Crystal & Symmetry & Functional & Remark & Result & expt. \\
\hline
TiMo3C2P2 & P3m1, trigonal & MACE-MPA-0 (machine-learned potential) & - & shear modulus (VRH average) 136.9 GPa; polycrystalline Young's modulus (Hill) 347.6 GPa; elastic stiffness constant C11 406.1 GPa; elastic stiffness constant C12 144.1 GPa; elastic stiffness constant C13 191.4 GPa; elastic stiffness constant C33 396.1 GPa & - \\
GeNbSi2C3Sn & Cm, monoclinic & PET-MAD-S 1.6 (machine-learned potential) & - & shear modulus (VRH average) 57.33 GPa; polycrystalline Young's modulus (Hill) 151.1 GPa; Poisson's ratio from the Hill-averaged bulk and shear moduli 0.318; longitudinal sound speed in the polycrystalline material 6.495 km/s; transverse acoustic velocity vT in polycrystalline form 3.357 km/s; ΘD (elastic) 450.1 K & - \\
HfAg5 & P4/mmm, tetragonal & MACE-MPA-0 (machine-learned potential) & - & shear modulus (VRH average) 21.71 GPa; polycrystalline Young's modulus (Hill) 60.13 GPa; elastic stiffness constant C11 110.3 GPa; elastic stiffness constant C12 61.42 GPa; elastic stiffness constant C13 87.40 GPa; elastic stiffness constant C33 100.4 GPa & - \\
Cs2ScInTe4 & C2, monoclinic & PET-OMat-S (machine-learned potential) & - & shear modulus (VRH average) 3.83 GPa; polycrystalline Young's modulus (Hill) 10.04 GPa; Poisson's ratio from the Hill-averaged bulk and shear moduli 0.309; longitudinal sound speed in the polycrystalline material 1.822 km/s; transverse acoustic velocity vT in polycrystalline form 0.958 km/s; ΘD (elastic) 88.69 K & - \\
Pd3Pt3Ag2 & P2/m & EAM (force field) & - & shear modulus (VRH average) 52.93 GPa; polycrystalline Young's modulus (Hill) 145.5 GPa; ω_max(Γ) of the simulation cell 219.1 1/cm; ΔE_mix vs. R-3m Pt3Ag and R-3m Pd3Ag 27.46 meV per atom; Poisson's ratio from the Hill-averaged bulk and shear moduli 0.375; longitudinal sound speed in the polycrystalline material 4.144 km/s & - \\
Ir4SeS3F4 & R3m & PET-MAD-S 1.6+D3(BJ) (machine-learned potential) & - & shear modulus (VRH average) 18.71 GPa; polycrystalline Young's modulus (Hill) 49.68 GPa; elastic stiffness constant C11 142.9 GPa; elastic stiffness constant C12 57.42 GPa; elastic stiffness constant C13 17.54 GPa; elastic stiffness constant C33 46.15 GPa & - \\
ordered MgBiS2I0.5Br0.5 & Cm, monoclinic & HSE06 & - & shear modulus (VRH average) 23.38 GPa; polycrystalline Young's modulus (Hill) 57.36 GPa; ω_max(Γ) of the simulation cell 318.9 1/cm; ΔE_mix vs. C2/m MgBiS2Br and C2/m MgBiS2I -2.713 meV per atom; Poisson's ratio from the Hill-averaged bulk and shear moduli 0.227; longitudinal sound speed in the polycrystalline material 3.525 km/s & - \\
Zn3Al & P-6m2, hexagonal & MACE-MPA-0 (machine-learned potential) & doubtful: the cell is unstable against strain in DFT & shear modulus (VRH average) 13.57 GPa; polycrystalline Young's modulus (Hill) 38.14 GPa; elastic stiffness constant C11 104.3 GPa; elastic stiffness constant C12 60.09 GPa; elastic stiffness constant C13 54.00 GPa; elastic stiffness constant C33 74.92 GPa & - \\
ordered Sn0.3Ge0.3Si0.4 & R3m, rhombohedral & PET-OMat-S (machine-learned potential) & - & shear modulus (VRH average) 35.27 GPa; polycrystalline Young's modulus (Hill) 87.37 GPa; elastic stiffness constant C11 105.6 GPa; elastic stiffness constant C12 31.59 GPa; elastic stiffness constant C13 27.14 GPa; elastic stiffness constant C33 118.8 GPa & - \\
Sr & Fm-3m & PBEsol & - & shear modulus (VRH average) 5.66 GPa; polycrystalline Young's modulus (Hill) 14.73 GPa; elastic stiffness constant C11 15.07 GPa; elastic stiffness constant C12 11.02 GPa; elastic stiffness constant C44 10.91 GPa; Poisson's ratio from the Hill-averaged bulk and shear moduli 0.301 & shear modulus = 6.03 GPa (α (A1), 298 K), Young's modulus = 15.7 GPa (α (A1), 298 K), C11 = 17 GPa (from measured phonon spectra), C12 = 9.9 GPa (single crystal, 298 K), C44 = 9.9 GPa (from measured phonon spectra), Poisson's ratio = 0.28 (fcc, polycrystal) \\
RbKAuBi & P21/m & PBEsol & - & shear modulus (VRH average) 7.09 GPa; polycrystalline Young's modulus (Hill) 18.50 GPa; Poisson's ratio from the Hill-averaged bulk and shear moduli 0.305; longitudinal sound speed in the polycrystalline material 2.037 km/s; transverse acoustic velocity vT in polycrystalline form 1.078 km/s & - \\
AuIrSe2 & R-3m, rhombohedral & PET-OMat-S (machine-learned potential) & - & shear modulus (VRH average) 28.39 GPa; polycrystalline Young's modulus (Hill) 77.25 GPa; elastic stiffness constant C11 126.6 GPa; elastic stiffness constant C12 51.55 GPa; elastic stiffness constant C13 70.64 GPa; elastic stiffness constant C33 237.4 GPa & - \\
NbNi & P4/nmm, tetragonal & PET-OMat-S (machine-learned potential) & - & shear modulus (VRH average) 45.60 GPa; polycrystalline Young's modulus (Hill) 126.2 GPa; elastic stiffness constant C11 221.4 GPa; elastic stiffness constant C12 200.1 GPa; elastic stiffness constant C13 129.6 GPa; elastic stiffness constant C33 265.4 GPa & NbNi (amorphous): Young's modulus = 132 GPa (298 K) \\
Sn3Ge3S4Te2 & Cm & PBEsol & - & shear modulus (VRH average) 21.08 GPa; polycrystalline Young's modulus (Hill) 53.14 GPa; ω_max(Γ) of the simulation cell 234.7 1/cm; Poisson's ratio from the Hill-averaged bulk and shear moduli 0.260; longitudinal sound speed in the polycrystalline material 3.437 km/s; transverse acoustic velocity vT in polycrystalline form 1.957 km/s & - \\
ordered Ga0.8Al0.2As0.4Sb0.6 & Imm2, orthorhombic & PBEsol & - & shear modulus (VRH average) 34.25 GPa; polycrystalline Young's modulus (Hill) 85.78 GPa; Poisson's ratio from the Hill-averaged bulk and shear moduli 0.252; Vickers hardness predicted by an empirical model 5.172 GPa; longitudinal sound speed in the polycrystalline material 4.452 km/s; transverse acoustic velocity vT in polycrystalline form 2.563 km/s & - \\
LiNa2BiBr6 & R3, rhombohedral & PET-MAD-S 1.6 (machine-learned potential) & - & shear modulus (VRH average) 6.74 GPa; polycrystalline Young's modulus (Hill) 17.07 GPa; elastic stiffness constant C11 27.40 GPa; elastic stiffness constant C12 10.18 GPa; elastic stiffness constant C13 5.70 GPa; elastic stiffness constant C33 16.34 GPa & - \\
TiNbSi2 & Immm, orthorhombic & MACE-MPA-0 (machine-learned potential) & - & shear modulus (VRH average) 68.93 GPa; polycrystalline Young's modulus (Hill) 181.6 GPa; Poisson's ratio from the Hill-averaged bulk and shear moduli 0.317; longitudinal sound speed in the polycrystalline material 6.919 km/s; transverse acoustic velocity vT in polycrystalline form 3.579 km/s; ΘD (elastic) 481.6 K & - \\
AlNiCu4 & P4/mmm & HSE06 & doubtful: the cell is unstable against strain in DFT & shear modulus (VRH average) 39.98 GPa; polycrystalline Young's modulus (Hill) 109.3 GPa; elastic stiffness constant C11 146.1 GPa; elastic stiffness constant C12 137.2 GPa; elastic stiffness constant C13 126.8 GPa; elastic stiffness constant C33 152.1 GPa & - \\
InGa3BAs5 & Cm, monoclinic & PET-MAD-S 1.6 (machine-learned potential) & - & shear modulus (VRH average) 44.63 GPa; polycrystalline Young's modulus (Hill) 110.3 GPa; ω_max(Γ) of the simulation cell 575.4 1/cm; ΔE_mix vs. Imm2 InGa4As5 and Imm2 InB4As5 51.61 meV per atom; Poisson's ratio from the Hill-averaged bulk and shear moduli 0.235; Vickers hardness predicted by an empirical model 6.739 GPa & - \\
Ba2ZrPdO6 & Fm-3m & PET-OMat-S+D3(BJ) (machine-learned potential) & - & shear modulus (VRH average) 89.70 GPa; polycrystalline Young's modulus (Hill) 224.6 GPa; elastic stiffness constant C11 289.8 GPa; elastic stiffness constant C12 81.51 GPa; elastic stiffness constant C44 81.17 GPa; Poisson's ratio from the Hill-averaged bulk and shear moduli 0.252 & - \\
Y3LuZn2In2 & P-4m2, tetragonal & PET-OMat-S (machine-learned potential) & - & shear modulus (VRH average) 28.64 GPa; polycrystalline Young's modulus (Hill) 74.03 GPa; ω_max(Γ) of the simulation cell 183.1 1/cm; ΔE_mix vs. Fm-3m Y2ZnIn and Fm-3m Lu2ZnIn 1.491 meV per atom; Poisson's ratio from the Hill-averaged bulk and shear moduli 0.293; longitudinal sound speed in the polycrystalline material 3.788 km/s & - \\
BaAlCu2 & R3m, rhombohedral & SevenNet-l3i5 (machine-learned potential) & - & shear modulus (VRH average) 17.52 GPa; polycrystalline Young's modulus (Hill) 46.56 GPa; elastic stiffness constant C11 94.70 GPa; elastic stiffness constant C12 42.05 GPa; elastic stiffness constant C13 17.28 GPa; elastic stiffness constant C33 74.27 GPa & - \\
LaNiRuGe2 & I-4m2, tetragonal & MACE-MPA-0 (machine-learned potential) & - & shear modulus (VRH average) 43.65 GPa; polycrystalline Young's modulus (Hill) 112.3 GPa; elastic stiffness constant C11 144.9 GPa; elastic stiffness constant C12 45.06 GPa; elastic stiffness constant C13 73.77 GPa; elastic stiffness constant C33 114.6 GPa & - \\
TaV2N & C2/m, monoclinic & PET-OMat-S (machine-learned potential) & - & shear modulus (VRH average) 104.2 GPa; polycrystalline Young's modulus (Hill) 271.2 GPa; Poisson's ratio from the Hill-averaged bulk and shear moduli 0.301; longitudinal sound speed in the polycrystalline material 6.098 km/s; transverse acoustic velocity vT in polycrystalline form 3.253 km/s; ΘD (elastic) 466.0 K & - \\